At the PBEsol level, a sheet of MoTe2 (+1.5% biaxial strain in its plane) shows a computed bandgap energy of 0.00 eV.
According to r2SCAN, CaIr2As2 (I4/mmm) has an average DOS within approximately ±0.2 eV of the Fermi level of 0.362 states/eV per atom.
According to rev-vdW-DF2, ReSSe (P-3m1) has a lowest optical phonon frequency at Γ (imaginary shown as negative) of 20.17 cm^-1.
According to optB88-vdW, an isolated sheet of HfSn2S5Se (biaxial in-plane strain ε = -1.5%) (remark: doubtful) has an IP of 6.69 eV.
At the PBE level, ZrSi2C3 (I-4m2) (remark: doubtful: it includes the strain energy of another functional's geometry) shows a ΔEf of -0.03 eV/atom.
At the r2SCAN level, Ag2Hg (P6/mmm) (on the lattice of Ag2Bi) (remark: doubtful) shows a mean magnitude of the group velocity on the Fermi surface of 10.53 10⁵ m/s.
According to PBE, Ru3Pt (Pm-3m) has an elastic stiffness c44 of 227.3 GPa, a Poisson's ratio (Voigt–Reuss–Hill average) of 0.239, a vL (polycrystal) of 6.142 km/s, a transverse sound velocity vt of the polycrystalline aggregate of 3.597 km/s and an elastic Debye temperature θD of 490.6 K.
At the PBE level, VTiNbO6 (Cm) (+1.5% equibiaxial strain in (001)) shows a maximum spin magnetic moment on a single atom of 1.654 μ_B, a strain energy of 4.440 meV/atom and an average in-plane stress (tensile positive) of 4.260 GPa.
At the r2SCAN level, In3PAsSb (Cm) (+3% uniaxial strain along [100], other dimensions held) shows an average nearest-neighbour interatomic distance of 2.648 Å, a distance from phosphorus to the closest atom in its first coordination shell of 2.592 Å and a longest P–neighbour distance in the first coordination sphere of 2.620 Å.
According to GFN1-xTB (tight binding), AlB5N6 (P-62m) (+4.5% equibiaxial strain in (0001)) has a strain energy of 98.80 meV/atom and an average in-plane stress (tensile positive) of 31.11 GPa.
According to LDA, MoTiSe3Te (P21/m) (-1% [100] uniaxial strain) has a cell volume per atom of 20.9 A^3/atom.
According to PBEsol, Ti3V2Si3 (P63/mcm) (-2% equibiaxial strain in (10-10)) has a computed bandgap energy of 0.00 eV.
According to PBEsol, ZrNbF6 (Fm-3m) (ε_biax = +3% in the (001) plane, all other strains zero) has a computed bandgap energy of 0.00 eV.
Experiment gives ZrNBr (Pmmn) a = 3.581, b = 4.116, c = 8.701 Å (diffraction, on the paper's own axes). According to r2SCAN+D3(BJ), alpha-zirconium nitride bromide (+0.8% equibiaxial strain in (001)) has a unit-cell parameter a of 3.639 Å, a unit cell dimension b of 4.137 Å, a cell length c of 8.640 Å, a mass density of 4.726 g/cm^3, an average nearest-neighbour interatomic distance of 2.355 Å and a distance from zirconium to the closest atom in its first coordination shell of 2.152 Å.
At the PBEsol level, InAlSb2 (P3m1) (under +1.8% shear between [11-20] and [0001]) shows a lowest optical phonon frequency at Γ (imaginary shown as negative) of 35.49 cm^-1.
According to PBEsol, SnGe2S3 (P-3m1) has a bulk modulus B of 68 GPa.